DFT results

With DFT (r2SCAN), we obtain for Mg2CdZnSe4 (P4/mmm) (-2.25% biaxial strain in the (110) plane) a relative change in the (110) interplanar spacing of 1.624 %.
With DFT (PBEsol), we obtain for CsAlMo2O8 (cesium aluminum molybdate) (P-3m1, no. 164) (at 1.5 GPa) a V/N of 17.0 Å^3/atom. In the lab, CsAlMo2O8 (P-3m1) at ambient pressure shows a volume of 17.87 Å³/atom (diffraction).
Calculations on hexagonal diamond Si (P63/mmc) with SCC-DFTB (tight binding) (remark: without LO-TO splitting) yield a top zone-centre optical mode of 508 cm⁻¹. Experimentally, Si (P63/mmc) has a highest zone-centre phonon of 516 cm⁻¹ (4-layer polytype, powder, Raman at room temperature).
Calculations on Na4LiF5 (I4/mmm, no. 139) with PET-MAD-S 1.6 (machine-learned potential) yield a lowest ω_opt(Γ) (< 0 if imaginary) of -154.9 cm⁻¹.
With MEAM (force field), we obtain for hcp Li (P63/mmc) (-2% uniaxial strain along [11-20]) an energy difference ΔE with respect to the unstrained lattice of 0.402 meV per atom and a stress along the uniaxial loading direction (positive for tension) of -0.317 GPa.
Calculations on HfNbCN (P3m1, no. 156) with DFT (PBEsol) yield a V/N of 11.3 Å^3/atom.
With DFT (PBEsol), we obtain for Sn4C9Si3 (P3m1, no. 156) a ρ_calc of 5.564 g/cm3, an average nearest-neighbor distance of 1.861 Å, an a-axis lattice constant of 2.932 Å, a cell length c of 26.74 Å and an average C-site bond length (4 nearest neighbors) of 1.833 Å.
Calculations on GaSbTe3 (Immm, no. 71) with DFT (LDA) (remark: doubtful: it includes the strain energy of another functional's geometry) yield a heat of formation of -0.07 eV per atom.
Calculations on BaSr2Sn3O9 (P4/mmm, no. 123) (+2.4% uniaxial strain parallel to [110]) with rigid-ion Morse (force field) yield a V/N of 13.8 Å^3/atom.
With DFT (PBE), we obtain for Mn3Ni9Ga4 (P4/mmm, no. 123) (under biaxial strain of +1.6% in the (001) plane, other dimensions fixed) a net magnetic moment μ of 0.86 Bohr magnetons per atom.
With DFT (LDA), we obtain for L21 Ni2MnSn a V/N of 12.8 Å^3/atom. Measurements on it find a volume of 13.85 Å³/atom (diffraction).
Calculations on a sheet of BiSbSe3 (+1% biaxial strain in its plane) with DFT (PBE) yield an energy difference ΔE with respect to the unstrained lattice of 1.352 meV per atom and a mean normal membrane stress (tension positive) of 0.822 N/m.
Calculations on NbN (niobium nitride) (Fm-3m, no. 225) with DFT (PBEsol) yield a V/N of 10.5 Å^3/atom. In experiments on NbN (Fm-3m), the volume is 10.57 Å³/atom (diffraction).
With r²SCAN+rVV10, we obtain for B2 MgSc (Pm-3m, no. 221) (+1% uniaxial strain parallel to [110]) a computed VBM–CBM gap of 0.00 eV.
Calculations on LuScSi2O7 (C2, no. 5) (biaxial ε∥ = -1.6%, (010) plane) with DFT (PBE) yield a V/N of 12.1 Å^3/atom.
Calculations on CdZn5Te6 (P3m1, no. 156) with DFT (LDA) yield a bulk modulus B of 53 GPa.
Calculations on cubic barium titanate (Pm-3m, no. 221) (sheared by +1.5% between the [110] and [001] axes) with DFT (PBEsol) (remark: doubtful) yield a lowest ω_opt(Γ) (< 0 if imaginary) of -181.1 cm⁻¹.
With rVV10, we obtain for WMoTe4 (Pmmn) (-1.5% uniaxial strain along [001]) a me* of 0.52 m_0.
Calculations on Fe2RuPd2Ni3 (Pmm2, no. 25) (biaxial ε∥ = +0.75%, (010) plane) with PW91 yield an electronic DOS in a window of about ±0.2 eV centered on the Fermi energy of 0.951 states/eV per atom, a spin polarisation in the vicinity of the Fermi level of -18.90 % and a largest local magnetic moment (spin contribution) of 3.102 μ_B.
With BLYP, we obtain for a nanosheet of Bi2SeTe2 an ionisation energy of 5.13 eV.
With DFT (PBEsol), we obtain for a nanosheet of Ga2SeS (+2% in-plane biaxial strain) an energy difference ΔE with respect to the unstrained lattice of 6.427 meV per atom and a mean normal membrane stress (tension positive) of 1.842 N/m.
Calculations on LiAgTa2O6 (R3, no. 146) with DFT (PBEsol) yield an a-axis lattice constant of 5.344 Å, a cell length c of 13.85 Å, a ρ_calc of 8.326 g/cm3 and an average nearest-neighbor distance of 1.998 Å.
With MACE-MPA-0 (machine-learned potential), we obtain for CaGa5 (F-43m, no. 216) (remark: without LO-TO splitting) a top zone-centre optical mode of 208 cm⁻¹.
With HSE06@PBE, we obtain for a nanosheet of GeSe (germanium selenide) (uniaxial strain of +1.6% in the sheet plane, transverse to the shortest primitive vector, no Poisson relaxation) (remark: doubtful) an ionisation energy of 6.49 eV.
With DFT (PBE), we obtain for B2 CuZn an electronic DOS in a window of about ±0.2 eV centered on the Fermi energy of 0.253 states/eV per atom, an avg. Fermi velocity vF of 13.44 10⁵ m/s, an orientationally averaged unscreened plasma frequency of 9.585 eV and an orientationally averaged ρλ figure of merit of 7.262 10⁻¹⁶ Ω m².
With DFT (PBEsol), we obtain for La3Ga2Al2Cl (Cm, no. 8) (+1.6% uniaxial strain parallel to [010]) a V/N of 23.8 Å^3/atom.
Calculations on TmSc (P-6m2, no. 187) with DFT (PBE) yield a net magnetic moment μ of 0.26 Bohr magnetons per atom.
Calculations on In3GaP4 (Pmm2, no. 25) with DFT (PBEsol) yield a me* of 0.06 m_0.
Calculations on a nanosheet of SnSe2 (tin diselenide) (keeping the ZrSe2 lattice) with PBE0@PBE yield a computed smallest valence-to-conduction band gap at the same k-point of 2.482 eV.
With revPBE, we obtain for HgSiBi2 (P3m1, no. 156) an electronic DOS in a window of about ±0.2 eV centered on the Fermi energy of 0.500 states/eV per atom and an avg. Fermi velocity vF of 4.405 10⁵ m/s.
Calculations on Au7In3 (C2, no. 5) with revTPSS yield an electronic DOS in a window of about ±0.2 eV centered on the Fermi energy of 0.248 states/eV per atom.
Calculations on WMo2 (P-3m1, no. 164) (biaxial ε∥ = -1%, (0001) plane) with SCAN yield a V/N of 15.4 Å^3/atom.